Computed values

| Compound | Symmetry | System | Functional | Remark | Result | lab value |
|---|---|---|---|---|---|---|
| BeHg3TeS3 | R3m | - | r2SCAN | - | ΔE_f -0.37 eV per atom | - |
| Mg₂Pd | I4/mcm, #140 | (101)-oriented surface, 8.4 Å film | r2SCAN | - | surface energy σ 1.09 J/m^2 | - |
| FeCu₈ | I4/mmm, #139 | (001)-oriented surface, 3.5 Å film | r2SCAN | not the ground state; doubtful | electronic density of states near the Fermi level (within about 0.2 eV) 0.466 states/eV per atom | - |
| CdHg₄Se₂Te₃ | R3m, #160 | (112̄0)-oriented surface, 9.0 Å film | r2SCAN | doubtful: the cells may differ in a second way, such as a distortion that only some of them made, so their differences needn't come from the stated change | electron affinity χ 4.34 eV | - |
| In₃Ga₃Al₂P₂As₆ | C2, #5 | - | PBEsol | - | hole effective mass m_h* harmonically averaged over directions 0.110 mₑ; mixing energy relative to In₃AlPAs₃ and Ga₃AlPAs₃ in the Pmm2 structure 5.775 meV atom⁻¹ | - |
| ζ′-Au₅Sn | - | indium substituting for tin (In_{Sn}), 1 in 4 | r2SCAN | - | average nearest-neighbor distance at the 12-coordinate dopant site 2.949 Å; per-atom volume change ΔV/V_0 -0.350 % | - |
| ScCrAs₂ | R3̄m, #166 | (112̄0)-oriented surface, 3.8 Å film | HSE06 | doubtful: it includes the strain energy of another functional's geometry | surface energy σ 1.21 J/m^2 | - |
| Hf3Co2Au3 | P-62m | (10-10) surface, 12.0 Å film | N12 | doubtful: it includes the strain energy of another functional's geometry | surface energy σ 2.40 J/m^2 | - |
| Mn₅B₂Ge | I4/mcm, #140 | - | r2SCAN | - | mass density 7.136 g/cc; average nearest-neighbor distance ⟨d_NN⟩ 2.151 Å; lattice constant a 5.648 Å; cell length c 10.77 Å; average distance from Ge to its 10 nearest neighbors 2.501 Å | - |
| HfWSi | Pnma | - | r2SCAN | - | lattice constant a 6.911 Å; unit cell dimension b 3.499 Å; cell length c 8.158 Å | - |
| Hf₃Zr₂MnGaSb₂ | Amm2, #38 | - | PBEsol | - | ΔE_f -0.39 eV per atom | - |
| Hg₃S₂Se | P3m1, #156 | (112̄0)-oriented surface, 6.3 Å film | WC | doubtful: it includes the strain energy of another functional's geometry | surface energy σ 0.34 J/m^2 | - |
| Co₁₁Pb₅ | Pm3̄m, #221 | - | PBEsol | - | mean atomic volume 14.2 Å³ per atom | - |
| Sc₅CuS₈ | F4̄3m, #216 | - | mBEEF | doubtful: it includes the strain energy of another functional's geometry | ΔE_f -1.91 eV per atom | - |
| WMo3S3Se5 | Pm | - | GFN1-xTB (tight binding) | doubtful: it relaxed to a cell whose proportions differ from the given one's by over 8% | calculated largest energy gap near the Fermi level 0.998 eV; calculated highest occupied to lowest unoccupied eigenvalue gap 0.998 eV | - |
| Sn₂GeSi₂ | P1̄, #2 | lead substituting for tin (Pb_{Sn}) (next to 1 Ge, 2 Si and 1 Sn), 1 in 12 | PET-OMat-S (machine-learned potential) | - | energy of substitution 0.55 eV | - |
| Cs₃RbCd₂Pb₂ | Pm, #6 | thallium substituting for lead (Tl_{Pb}) (site 2 of 2), 1 in 8 | PET-OMat-S (machine-learned potential) | - | energy of substitution 0.54 eV | - |
| high-pressure clinoenstatite (magnesium metasilicate) | C2/c, #15 | iron substituting for silicon (Fe_{Si}), 25% Fe | PBEsol+U | - | net magnetic moment of the simulation cell (spin only) 4 μ_B; highest spin magnetic moment among all atomic sites 3.193 μ_B | - |
| NaSnBr₃ (sodium tin bromide) | Cmc2₁, #36 | 2D slab, 1 layer | rVV10 | - | cleavage energy 0.21 J/m^2 | - |
| Ca₃PdIn₃Ge₂ | P6̄2m, #189 | (101̄0)-oriented surface, 18.9 Å film | PBEsol | - | WF 3.28 eV | - |
| Ti4In | Immm | - | HSE06 | doubtful: it includes the strain energy of another functional's geometry | ΔE_f -0.09 eV per atom | - |
| NaCl-type uranium mononitride | - | - | MACE-MPA-0 (machine-learned potential) | - | mean atomic volume 14.4 Å³ per atom | volume = 14.56 Å³/atom (diffraction) |
| Hf5Pt3 | I4/mcm | neutral Pt-on-Hf antisite (4-fold site), 32-atom cell | r2SCAN | - | electronic density of states near the Fermi level (within about 0.4 eV) 0.916 states/eV per atom | - |
| La₂AuGe | P4/mmm, #123 | platinum substituting for gold (Pt_{Au}), 1 in 8 | PBEsol | - | electronic density of states near the Fermi level (within about 0.4 eV) 0.804 states/eV per atom | - |
| CaPt₃B | P3̄1m, #162 | neutral argon in an interstitial position (Arᵢ), 30-atom cell, from the pure elements | PBEsol | - | E_form 7.15 eV | - |
| Ba₂SrPbSe₄ | P2/m, #10 | neutral missing barium atom (v_{Ba}) (site 2 of 2), 32-atom cell | r2SCAN+rVV10 | doubtful: the moment doesn't fit the electron count, so bands are partly filled on this k-mesh | net magnetic moment of the simulation cell (spin only) 1.383 μ_B; highest spin magnetic moment among all atomic sites 0.090 μ_B | - |
| Na6OTe2 | P-3m1 | - | MS0 | - | calculated minimum direct energy gap 2.116 eV | - |
| NiAuSn₆ | C2/m, #12 | - | MACE-MPA-0 (machine-learned potential) | - | lowest zone-center optical phonon frequency (negative if imaginary) 31.48 1/cm | - |
| Ti4Co7Ge6 | Im-3m | Bi substituting for Ge, 1 in 12 | r2SCAN+rVV10+SOC | doubtful: it includes the strain energy of another functional's geometry | energy of substitution 2.70 eV | - |
| MgLa2Pt3Zn4 | P-4m2 | - | SOGGA | - | electronic density of states near the Fermi level (within about 0.4 eV) 0.528 states/eV per atom | - |
| MgZnSi₂N₄ | I4̄, #82 | - | PBEsol+D3(BJ) | doubtful: it includes the strain energy of another functional's geometry | mixing energy relative to ZnSiN₂ and MgSiN₂ in the I4̄2d structure -2.176 meV atom⁻¹ | - |
| Hf₂Ta₂NbC₅ | I4/mmm, #139 | (110)-oriented surface, 9.0 Å film | PBEsol | - | surface energy σ 1.73 J/m^2 | - |